Simulation summary

Calculations on a P-for-S substitution in GeSnSTe (R3m, rhombohedral) (1 in 7) with MACE-MPA-0 (machine-learned potential) yield a substitution energy E_sub of 0.88 eV.

Calculations on a (1 1 0)-oriented surface of B1 lithium chloride (9.0 Å film) with DFT (PBEsol) yield an ionization potential of 6.60 eV.

Calculations on O substituting for C in WC-type TaC (P-6m2) (1 in 18) with DFT (PBE) yield a density of states within about 0.4 eV of the Fermi energy of 0.689 states/eV per atom.

With PET-OMAD-S+D3(BJ) (machine-learned potential), we obtain for Bi2In2As3Br3 (Cm, monoclinic) a volume of 26.8 A^3/atom.

Calculations on a (10-10)-oriented surface of wurtzite cadmium(II) selenide (P6_3mc, hexagonal) (11.4 Å film) with PET-MAD-S 1.6 (machine-learned potential) yield a surface energy per unit area of 0.32 J/m^2.

With DFT (PBE), we obtain for the (11-20) surface of MgZnO2 (P3m1) (4.9 Å film) an ionization potential of 5.69 eV.

With r2SCAN meta-GGA, we obtain for a (1 1 1)-oriented surface of AgSn2 (Fm-3m, cubic) (15.7 Å film) (remark: doubtful: it includes the strain energy of another functional's geometry) a surface energy per unit area of 0.48 J/m^2.

Calculations on Ge substituting for In in CuPt-ordered InAlP2 (R3m) (1 in 7) with AM05 (remark: doubtful: it includes the strain energy of another functional's geometry) yield a substitution energy E_sub of 1.03 eV.

Calculations on a Ni-for-Fe substitution (4-fold site) in ferrosoferric oxide (I4_1/amd, tetragonal) (1 in 12) with DFT (PBEsol) (remark: not the ground state) yield a unit cell dimension a of 5.697 angstrom, a cell length c of 8.036 angstrom, an avg. dopant–NN distance (4 neighbors) of 1.911 angstrom and a relative change in mean atomic volume of -0.545 %.

With PBEsol+D3, we obtain for a (0 1 0)-oriented surface of MgCd2ZnS4 (Cm, monoclinic) (6.0 Å film) (remark: doubtful: it includes the strain energy of another functional's geometry) a surface energy per unit area of 0.69 J/m^2.

Calculations on a neutral Ge self-interstitial in Ge5Si3 (Cm, monoclinic) (32-atom cell, Si-rich) with r2SCAN meta-GGA (remark: doubtful) yield a formation energy of 3.60 eV.

Calculations on the (001) surface of YbSi (Cmcm) (7.7 Å film) with DFT (PBEsol) yield a density of states within about 0.2 eV of the Fermi energy of 0.546 states/eV per atom.

Calculations on a neutral Si vacancy (next to 2 Co and 2 Ni) in Co3NiSi8 (Pmmm, orthorhombic) (24-atom cell, from the pure elements) with RPBE (remark: doubtful: it includes the strain energy of another functional's geometry) yield a formation energy of 1.68 eV.

Calculations on neutral H at an interstitial site in beta-germanium(IV) nitride (28-atom cell) with DFT (PBEsol) yield a maximum host-atom displacement of 0.204 angstrom.

With DFT-LDA, we obtain for P substituting for C (4-fold site) in InAl3C3 (P-6m2) (1 in 12) (remark: doubtful: it includes the strain energy of another functional's geometry) a substitution energy E_sub of -1.82 eV.

With WC, we obtain for Ba2LaAg3O7 (Pmmm) a density of states within about 0.4 eV of the Fermi energy of 0.228 states/eV per atom.

With DFT (PBE), we obtain for a (1 0 0)-oriented surface of Ga2AlNP2 (Imm2, orthorhombic) (7.3 Å film) a surface energy per unit area of 0.76 J/m^2.

With DFT (PBE), we obtain for an atomically thin sheet of In5GaSe6 (remark: doubtful) an E_vac − E_CBM of 4.22 eV.

With HSE06 hybrid DFT, we obtain for a (11-20)-oriented surface of Al2NP (P3m1, trigonal) (7.0 Å film) a computed band gap E_g of 2.39 eV.

With DFT (PBEsol), we obtain for a neutral Ni-on-Ge antisite in Ni6GeSi (P4/mmm, tetragonal) (32-atom cell, from the pure elements) a formation energy of 1.95 eV.

Calculations on an atomically thin sheet of aluminium antimonide (R-3m, rhombohedral) (2 layers) with rev-vdW-DF2 (remark: doubtful: two programs disagree under rev-vdW-DF2) yield a cleavage energy of 0.54 J/m^2.

With rev-vdW-DF2, we obtain for a sheet of In2ClBr (Amm2) (3 layers) a m_h* (harmonic average over directions) of 0.260 m₀.

Calculations on a (1 1 0)-oriented surface of Heusler MnRh2Ge (6.4 Å film) with DFT (PBEsol) yield a density of states within about 0.2 eV of the Fermi energy of 0.763 states/eV per atom, a DOS spin polarization near E_F of 24.62 % and a largest single-site spin moment (m_max) of 3.831 μB.

With rev-vdW-DF2, we obtain for a sheet of Ge2SSe (Pmc21) (4 layers) (remark: doubtful) an ionization potential of 4.91 eV. Measurements on Ge2SSe (alloy, Pnma) find an ionisation energy of 5.6 eV (XPS).

Calculations on Sr3ZrHf2O9 (Cmmm) with mBJ (remark: doubtful) yield a m_h* (harmonic average over directions) of 1.469 m₀.

With DFT (PBE), we obtain for a (0 0 1)-oriented surface of ScLuO3 (C2/m, monoclinic) (5.9 Å film) a mean nearest-neighbor separation of 2.086 angstrom, an extent of the slab's atomic coordinates along the surface normal of 4.585 angstrom and a shortest interatomic distance of 2.016 angstrom.

With PW91, we obtain for a (1 0 0)-oriented surface of Ga2AlPAs2 (I-4m2, tetragonal) (5.9 Å film) a computed band gap E_g of 0.26 eV.

Calculations on a (11-20)-oriented surface of CdZn4S5 (R3m, rhombohedral) (5.8 Å film) with MACE-MPA-0 (machine-learned potential) yield a surface energy per unit area of 0.40 J/m^2.

Calculations on 2H-SiC (P63mc) with r2SCAN meta-GGA yield a computed largest E_g near the Fermi energy of 2.699 eV and a computed ε(lowest unoccupied) − ε(highest occupied) of 2.699 eV. As measured, SiC (P63mc) has a band gap of 3.3 eV (2H, 298 K, indirect, approximate).

With PET-OMat-S (machine-learned potential), we obtain for Zn3Cd2S4Te (Imm2) a volume of 24.2 A^3/atom.

With vdW-DF-cx, we obtain for NiAl3 (C2/m) a density of states within about 0.4 eV of the Fermi energy of 0.348 states/eV per atom.

Calculations on a (100)-oriented slab of titanium monosilicide (about 11 Å thick) with LDA+SOC yield a vacuum work function of 4.09 eV.